{"compound": "L10 FeNi", "space_group": "P4/mmm", "system": "started as P4/mmm", "experimental value": "volume = 11.49 Å³/atom (diffraction)", "method": "GGA-PBE", "mean atomic volume [Å³ per atom]": 11}
{"compound": "simple cubic Sn", "system": "at 8 GPa", "experimental value": "Sn (I41/amd) at ambient pressure: volume = 27.05 Å³/atom (diffraction)", "method": "GFN1-xTB (tight binding)", "mean atomic volume [Å³ per atom]": 23}
{"compound": "Zn2Mg2SeTe3", "space_group": "Pm", "system": "+2% biaxial strain in the (001) plane", "method": "MACE-MPA-0 (machine-learned potential)", "mean atomic volume [Å³ per atom]": 31}
{"compound": "Ag6ScAl5O12", "space_group": "P-31m", "method": "MACE-MPA-0 (machine-learned potential)", "mean atomic volume [Å³ per atom]": 12}
{"compound": "SnCSi6", "space_group": "P-42m", "system": "+2.25% uniaxial strain along [001]", "method": "LDA", "mean atomic volume [Å³ per atom]": 19}
{"compound": "CuS", "space_group": "P4_2/mmc", "experimental value": "CuS (P63/mmc): volume = 17.01 Å³/atom (diffraction)", "method": "LDA", "mean atomic volume [Å³ per atom]": 17}
{"compound": "Sn2Ir2Ni", "space_group": "I4_1/amd", "method": "GGA-PBE", "mean atomic volume [Å³ per atom]": 18}
{"compound": "Ti2BiLiO6", "space_group": "R3", "system": "+3% biaxial strain in the (0001) plane", "method": "PET-OMAD-S (machine-learned potential)", "mean atomic volume [Å³ per atom]": 12}
{"compound": "In5S5Cl", "space_group": "P2_1/m", "system": "+1.5% biaxial strain in the (001) plane", "experimental value": "unstrained In5S5Cl (P21/m): volume = 23.65 Å³/atom (diffraction)", "method": "PET-MAD-S 1.6 (machine-learned potential)", "mean atomic volume [Å³ per atom]": 25}
{"compound": "TiMgN2", "space_group": "P6_3/mmc", "method": "SevenNet-l3i5 (machine-learned potential)", "mean atomic volume [Å³ per atom]": 10}
{"compound": "FeRbF4", "space_group": "P4/mmm", "experimental value": "FeRbF4 (Pbcm): volume = 15.30 Å³/atom (diffraction)", "method": "GGA-PBEsol", "mean atomic volume [Å³ per atom]": 16}
{"compound": "Sb2Se2Te", "space_group": "R-3m", "system": "+1% biaxial strain in the (0001) plane", "experimental value": "unstrained Sb2Se2Te (R3m): volume = 28.79 Å³/atom (diffraction)", "method": "PET-MAD-S 1.6+D3(BJ) (machine-learned potential)", "mean atomic volume [Å³ per atom]": 29}
{"compound": "GaInSe2", "space_group": "R3m", "system": "-0.8% biaxial strain in the (0001) plane", "method": "PBE+D3(BJ)", "mean atomic volume [Å³ per atom]": 26}
{"compound": "Si3Ge2C3", "space_group": "Cmm2", "system": "-0.75% biaxial strain in the (001) plane", "method": "PET-MAD-S 1.6 (machine-learned potential)", "mean atomic volume [Å³ per atom]": 13}
{"compound": "Sb4SeS", "space_group": "P-3m1", "method": "vdW-DF", "mean atomic volume [Å³ per atom]": 31}
{"compound": "AlGa2In2P5", "space_group": "R3m", "system": "-1.2% biaxial strain in the (0001) plane", "method": "GGA-PBEsol", "mean atomic volume [Å³ per atom]": 22}
{"compound": "ZrSe2", "space_group": "P4_2/nmc", "method": "vdW-DF-cx", "mean atomic volume [Å³ per atom]": 24}
{"compound": "TaScBa2O6", "space_group": "P4/mmm", "method": "LAK", "mean atomic volume [Å³ per atom]": 14}
{"compound": "Sn3Pb3S5Se", "space_group": "Cm", "system": "-1.5% biaxial strain in the (001) plane", "method": "LDA", "mean atomic volume [Å³ per atom]": 24}
{"compound": "antiperovskite AlTi3N", "method": "LDA", "mean atomic volume [Å³ per atom]": 13}
{"compound": "Hg4S2SeTe", "space_group": "P3m1", "system": "-3% biaxial strain in the (11-20) plane", "method": "Stillinger-Weber (force field)", "mean atomic volume [Å³ per atom]": 27}
{"compound": "Ge7Si5", "space_group": "C2", "method": "GGA-PBEsol", "mean atomic volume [Å³ per atom]": 22}
{"compound": "Ir3Nb", "space_group": "Pm-3m", "system": "at 7.5 GPa", "experimental value": "Ir3Nb (Pm-3m) at ambient pressure: volume = 14.72 Å³/atom (diffraction)", "method": "r²SCAN", "mean atomic volume [Å³ per atom]": 15}
{"compound": "Ga3LiNa2S3Se3", "space_group": "P31m", "system": "P31m order with 67% unlike pairs", "method": "SevenNet-l3i5 (machine-learned potential)", "mean atomic volume [Å³ per atom]": 20}
{"compound": "Al2GaAsSb2", "space_group": "Imm2", "system": "at 6 GPa", "method": "PET-OMat-S (machine-learned potential)", "mean atomic volume [Å³ per atom]": 25}
{"compound": "Mo", "space_group": "Im-3m", "experimental value": "volume = 15.59 Å³/atom (diffraction)", "method": "GGA-PBE", "mean atomic volume [Å³ per atom]": 16}
{"compound": "beta-CuCl", "system": "-3% biaxial strain in the (0001) plane", "experimental value": "unstrained CuCl (P63mc): volume = 21.25 Å³/atom (diffraction)", "method": "GFN1-xTB (tight binding)", "mean atomic volume [Å³ per atom]": 20}
{"compound": "CoCO3", "space_group": "R-3c", "experimental value": "volume = 9.39 Å³/atom (diffraction)", "method": "r²SCAN", "mean atomic volume [Å³ per atom]": 9}
{"compound": "Mo4Te3S5", "space_group": "Cm", "method": "PBE+D3(BJ)", "mean atomic volume [Å³ per atom]": 20}
{"compound": "GaAl5P3As3", "space_group": "P3m1", "system": "+1% biaxial strain in the (0001) plane", "method": "GGA-PBEsol", "mean atomic volume [Å³ per atom]": 22}
{"compound": "AlB2-type CrB2", "space_group": "P6/mmm", "experimental value": "volume = 7.82 Å³/atom (diffraction)", "method": "GGA-PBEsol", "mean atomic volume [Å³ per atom]": 7}
{"compound": "CoAg2Cu", "space_group": "R3m", "method": "GGA-PBE", "mean atomic volume [Å³ per atom]": 15}